Calculated properties

| Crystal | Symmetry | System | experiment | Functional | Remark | Result |
|---|---|---|---|---|---|---|
| BiSbSe3 | Cm | - | - | PBE+D3(BJ) | - | density 7.042 g/cm³; mean distance to the nearest neighbour 2.724 Å; lattice constant a 14.65 Å; lattice constant b 4.000 Å; lattice constant c 9.159 Å; β of the conventional cell 93.93 ° |
| ScN (scandium mononitride) | P63/mmc, hexagonal | started as NiAs type | ScN (cubic, Fm-3m): density = 4.21 g/cm³ (theoretical (fully dense) density) | PBEsol | - | density 4.236 g/cm³; mean distance to the nearest neighbour 2.264 Å; lattice constant a 3.123 Å; lattice constant c 5.475 Å; shortest distance from Sc to another atom 2.264 Å |
| AgCuSn2 | P3m1 | - | - | PBEsol | - | density 8.381 g/cm³; mean distance to the nearest neighbour 2.648 Å; lattice constant a 4.207 Å; mean distance from the Ag site to its 8 nearest neighbours 2.801 Å |
| Sc3InGa2N6 | C2/m, monoclinic | C2/m order with 40% unlike pairs | - | r2SCAN | - | density 5.949 g/cm³; mean distance to the nearest neighbour 2.183 Å |
| MgCuPI | P4/mmm | - | - | PBE | - | density 4.861 g/cm³; mean distance to the nearest neighbour 2.740 Å; lattice constant a 3.876 Å; lattice constant c 5.589 Å; mean distance from the I site to its 6 nearest neighbours 2.758 Å |
| Pb2ZrNbO6 | Pmm2, orthorhombic | - | - | PBEsol | - | density 8.318 g/cm³; mean distance to the nearest neighbour 2.106 Å; lattice constant a 4.108 Å; lattice constant b 8.161 Å; lattice constant c 4.136 Å; mean distance from the Nb site to its 5 nearest neighbours 2.014 Å |
| WGeSiO6 | P2 | - | - | r2SCAN | - | density 4.409 g/cm³; mean distance to the nearest neighbour 1.689 Å; lattice constant a 4.602 Å; lattice constant b 6.426 Å; lattice constant c 5.247 Å; β of the conventional cell 112.6 ° |
| Si2CGe | P3m1, trigonal | at 16 GPa | - | PBEsol | - | density 4.582 g/cm³; mean distance to the nearest neighbour 2.023 Å; shortest distance from C to its first shell of neighbours 1.791 Å; longest distance from C to its first shell of neighbours 1.899 Å; change in volume -14.18 % |
| YScN2 | R-3m, rhombohedral | - | - | LDA | - | density 5.416 g/cm³; mean distance to the nearest neighbour 2.292 Å |
| alpha-NbPd3 | - | - | a = 3.895, c = 7.913 Å (diffraction) | PBE | - | density 10.98 g/cm³; mean distance to the nearest neighbour 2.779 Å; lattice constant a 3.930 Å; lattice constant c 8.068 Å; mean distance from the Nb site to its 12 nearest neighbours 2.804 Å |
| H3Cu2O3Cl | R-3m | +0.8% biaxial strain in the (10-10) plane | unstrained H3Cu2O3Cl (paratacamite, R-3m): density = 3.74 g/cm³ | r2SCAN | doubtful: the cell's symmetry or starting geometry may have kept it from a lower structure | density 3.730 g/cm³; shortest distance from Cu to its first shell of neighbours 1.959 Å; longest distance from Cu to its first shell of neighbours 2.121 Å; strain normal to the (10-10) plane -0.953 % |
| ZrGeO4 (zirconium orthogermanate) | P-4m2, tetragonal | - | - | PBE | - | density 5.761 g/cm³; mean distance to the nearest neighbour 1.957 Å; lattice constant a 3.460 Å; lattice constant c 5.487 Å; mean distance from the Ge site to its 4 nearest neighbours 1.930 Å |
| Re3MoS4Se4 | Pm | - | - | PBE+D3(BJ) | - | density 8.271 g/cm³; mean distance to the nearest neighbour 2.429 Å; lattice constant a 5.688 Å; lattice constant b 3.139 Å; lattice constant c 12.36 Å; β of the conventional cell 90.02 ° |
| ZnNi2O4 spinel | - | - | - | PBEsol | - | density 6.034 g/cm³; mean distance to the nearest neighbour 1.940 Å; lattice constant a 8.160 Å |
| Pb11Bi | Pmm2 | - | - | PBEsol | - | density 11.56 g/cm³ |
| BaSrPd4P4 | C2/m, monoclinic | - | - | PBE | - | density 6.922 g/cm³; mean distance to the nearest neighbour 2.564 Å; lattice constant a 10.75 Å; lattice constant b 4.333 Å; lattice constant c 8.713 Å; β of the conventional cell 113.7 ° |
| Zr3WN4 | P-6m2, hexagonal | - | - | r2SCAN | - | density 9.250 g/cm³; mean distance to the nearest neighbour 2.217 Å; lattice constant a 3.077 Å; lattice constant c 11.24 Å; mean distance from the W site to its 6 nearest neighbours 2.174 Å |
| rhombohedral BiAlO3 | R3c | started as R3c | density = 8.201 g/cm³ (perovskite, from unit-cell volume), a = 5.375, c = 13.391 Å (powder) | PBEsol | - | density 8.573 g/cm³; mean distance to the nearest neighbour 1.974 Å; lattice constant a 5.363 Å; lattice constant c 13.25 Å; shortest distance from Bi to another atom 2.342 Å |
| MgAg4Sb2 | R-3m | - | - | PBE | - | density 7.803 g/cm³; mean distance to the nearest neighbour 2.927 Å; lattice constant a 4.785 Å; lattice constant c 22.52 Å; mean distance from the Mg site to its 14 nearest neighbours 3.321 Å |
| Cd2Au | I4/mcm, tetragonal | - | - | LDA | - | density 11.96 g/cm³; mean distance to the nearest neighbour 2.790 Å; lattice constant a 6.602 Å; lattice constant c 5.375 Å; mean distance from the Cd site to its 15 nearest neighbours 3.221 Å |
| AuCuSi4Sn4 | C2, monoclinic | - | - | PBE | - | density 6.570 g/cm³; mean distance to the nearest neighbour 2.566 Å; lattice constant a 6.225 Å; lattice constant b 11.21 Å; lattice constant c 6.141 Å; β of the conventional cell 90.13 ° |
| In3GaO6 | R-3, rhombohedral | R-3 order with 50% unlike pairs | - | PBE | - | density 6.828 g/cm³; mean distance to the nearest neighbour 2.081 Å; lattice constant a 5.446 Å; lattice constant c 28.98 Å |
| wurtzite cuprous chloride | P63mc, hexagonal | - | a = 3.91, c = 6.42 Å (wurtzite, high-temperature phase); CuCl (phase not stated): density = 4.14 g/cm³ (cubic crystals) | PBE | - | density 4.115 g/cm³; mean distance to the nearest neighbour 2.333 Å; lattice constant a 3.820 Å; lattice constant c 6.324 Å; mean distance from the Cu site to its 4 nearest neighbours 2.350 Å |
| zinc-blende aluminium arsenide | F-43m, cubic | -3% biaxial strain in the (001) plane | unstrained AlAs (F-43m): density = 3.79 g/cm³ (298 K) | PBE | - | density 3.717 g/cm³; mean distance to the nearest neighbour 2.456 Å; shortest distance from As to its first shell of neighbours 2.456 Å; longest distance from As to its first shell of neighbours 2.456 Å; strain normal to the (001) plane 2.758 % |
| LiW3S6 | P-3m1 | - | - | PBE+D3(BJ) | - | density 7.731 g/cm³; mean distance to the nearest neighbour 2.429 Å; lattice constant a 3.204 Å; lattice constant c 18.14 Å; mean distance from the W site to its 6 nearest neighbours 2.431 Å |
| SrLaCuO4 | Cmcm, orthorhombic | - | - | r2SCAN | - | density 6.399 g/cm³; mean distance to the nearest neighbour 2.113 Å; lattice constant a 5.403 Å; lattice constant b 12.55 Å; lattice constant c 5.421 Å |
| YAlO3 (yttrium monoaluminate) | Cm, monoclinic | - | YAlO3 (orthorhombic perovskite, Pnma): density = 5.35 g/cm³ | PBEsol | - | density 4.389 g/cm³; mean distance to the nearest neighbour 1.889 Å; lattice constant a 11.99 Å; lattice constant b 3.444 Å; lattice constant c 7.025 Å; β of the conventional cell 121.2 ° |
| Bi3AlO6 | Imm2, orthorhombic | - | - | PBEsol | - | density 8.673 g/cm³; mean distance to the nearest neighbour 2.065 Å; lattice constant a 3.329 Å; lattice constant b 11.85 Å; lattice constant c 7.281 Å; mean distance from the Bi site to its first shell of neighbours 2.371 Å |
| rutile germanium oxide | P42/mnm, tetragonal | started as Pnnm | density = 6.24 g/cm³ (tetragonal), a = 4.395, c = 2.852 Å (argutite (tetragonal)) | PBE | - | density 5.938 g/cm³; mean distance to the nearest neighbour 1.901 Å; lattice constant a 4.486 Å; lattice constant c 2.908 Å; shortest distance from Ge to another atom 1.901 Å |
| BaSrHf2O6 | Fm-3m, cubic | - | - | PBE | - | density 7.675 g/cm³; mean distance to the nearest neighbour 2.266 Å; lattice constant a 8.371 Å; mean distance from the Hf site to its 3 nearest neighbours 2.093 Å |
| Y6ScAlN8 | C2/m, monoclinic | - | - | LDA | - | density 5.762 g/cm³; mean distance to the nearest neighbour 2.322 Å; lattice constant a 21.69 Å; lattice constant b 3.317 Å; lattice constant c 5.774 Å; β of the conventional cell 95.42 ° |
| ReMoS4 | P-6m2, hexagonal | - | - | PBE+D3(BJ) | - | density 6.676 g/cm³; mean distance to the nearest neighbour 2.398 Å; lattice constant a 3.142 Å; lattice constant c 11.94 Å; mean distance from the Re site to its 6 nearest neighbours 2.397 Å |